According to DFT-r2SCAN, EuCd(CO₃)₂ (space group R3̄) has a volume per atom of 13 Å³ per atom.
At the PBE+D3 level, (C₃NSCl₃)₂(Cl₂) (space group P1̄) shows a volume per atom of 22 Å³ per atom.
At the r2SCAN+U level, CoB₂O₄ (space group Pc) shows a volume per atom of 8 Å³ per atom.
At the optB86b-vdW level, HfO₂ (space group P4/nmm) shows a volume per atom of 10 Å³ per atom. Experimentally, HfO2 (P21/c) has a volume of 11.53 Å³/atom (diffraction).